Crystal; Space group; Case; Theory; Theoretical E_gap [eV]; measured
hexagonal MoSSe; P-6m2, no. 187; -; LDA; 0.7; MoSSe (P3m1): band gap 1.96 eV (film, 1 layer, 13 K, scanning tunnelling spectroscopy)
hexagonal TaMo3As4; P-6m2, no. 187; -; PW91; 0.0; -
corundum-type Mg4Ta2O9; -; +2.4% (11-20) biaxial strain, out-of-plane dimension fixed; HSE06@PBE; 6.1; -
monoclinic W4SeS7; Cm, no. 8; (100) in-plane biaxial strain of -3%; optB88-vdW; 1.1; -
tetragonal Pb3GeSe4; P4/mmm, no. 123; -; LDA; 0.0; -
rhombohedral magnesium metasilicate (MgSiO3); R32, no. 155; -; HSE06@PBE; 6.8; MgSiO3 (enstatite, Pbca): band gap 8.8 eV (300 K, normal-incidence specular reflectance)
tetragonal barium titanium oxide; -; (001) in-plane biaxial strain of -1.5%; HSE06; 3.4; unstrained BaTiO3 (P4mm): band gap 3.05 eV (ceramic, 298 K)
hexagonal V3AlC2; P63/mmc, no. 194; -; LDA; 0.0; -
t-selenium; -; (11-20) in-plane biaxial strain of +1%; LDA; 0.3; unstrained Se (grey (trigonal), P3121): band gap 1.8 eV
zinc-blende BP; F-43m; -; GW (G0W0@PBEsol); 1.9; band gap 2.0 eV (300 K)
monoclinic Mg2GeSiO6; Cc, no. 9; (010) in-plane biaxial strain of -1.2%; HSE06@PBE; 5.3; -
kyanite (Al2SiO5); -; -1.5% [001] uniaxial strain; r2SCAN; 6.7; unstrained Al2SiO5 (kyanite, P-1): band gap 9.4 eV (300 K, normal-incidence specular reflectance)